First-principles data

vacancy-ordered double perovskite Br6Cs2Sn
functional: PBE+D3(BJ)
remark: without LO-TO splitting
maximum zone-center phonon frequency (no LO-TO splitting): 200 1/cm
experiment: highest zone-centre phonon = 222 cm⁻¹ (298 K, nu3 (t1u) mode)

NaNO2 [Imm2], -0.8% uniaxial strain along [001]
functional: MACE-MPA-0+D3(BJ) (machine-learned potential)
remark: without LO-TO splitting
maximum zone-center phonon frequency (no LO-TO splitting): 1329 1/cm
experiment: unstrained NaNO2 (Imm2): highest zone-centre phonon = 1327 cm⁻¹ (powder, Raman)

ordered Mg0.5Zn0.5SnO3 [Cm]
functional: rigid-ion Morse (force field)
remark: without LO-TO splitting
maximum zone-center phonon frequency (no LO-TO splitting): 763 1/cm

1T-S2Ta
functional: PBE+D3(BJ)
remark: without LO-TO splitting
maximum zone-center phonon frequency (no LO-TO splitting): 378 1/cm
experiment: S2Ta (2H, P63/mmc): highest zone-centre phonon = 404 cm⁻¹ (single crystal, 300 K, Raman spectroscopy)

C3HfTa2 [P-3m1]
functional: DFT-PBE
remark: without LO-TO splitting
maximum zone-center phonon frequency (no LO-TO splitting): 645 1/cm

O6PbSrZr2 [I-42m]
functional: MACE-MPA-0 (machine-learned potential)
remark: without LO-TO splitting
maximum zone-center phonon frequency (no LO-TO splitting): 758 1/cm

B6Th [Pm-3m], +0.8% biaxial strain in the (001) plane
functional: DFT (r2SCAN)
remark: without LO-TO splitting
maximum zone-center phonon frequency (no LO-TO splitting): 1299 1/cm

NiPb2Zn [P-3m1]
functional: PET-OMat-S (machine-learned potential)
remark: without LO-TO splitting
maximum zone-center phonon frequency (no LO-TO splitting): 207 1/cm

CuPt-ordered In0.5Ga0.5As, +1% biaxial strain in the (0001) plane
functional: PET-OMAD-S (machine-learned potential)
remark: without LO-TO splitting
maximum zone-center phonon frequency (no LO-TO splitting): 238 1/cm

AlSb [Cmcm], +1.5% uniaxial strain along [010]
functional: DFT-PBEsol
remark: without LO-TO splitting
maximum zone-center phonon frequency (no LO-TO splitting): 258 1/cm
experiment: unstrained AlSb (F-43m): highest zone-centre phonon = 319 cm⁻¹ (infrared reststrahlen reflectivity)

F7K2Mn2Rb [I4/mmm]
functional: MACE-MPA-0 (machine-learned potential)
remark: not the ground state; without LO-TO splitting
maximum zone-center phonon frequency (no LO-TO splitting): 381 1/cm

O5SbTa [I4mm]
functional: PET-MAD-S 1.6 (machine-learned potential)
remark: without LO-TO splitting
maximum zone-center phonon frequency (no LO-TO splitting): 999 1/cm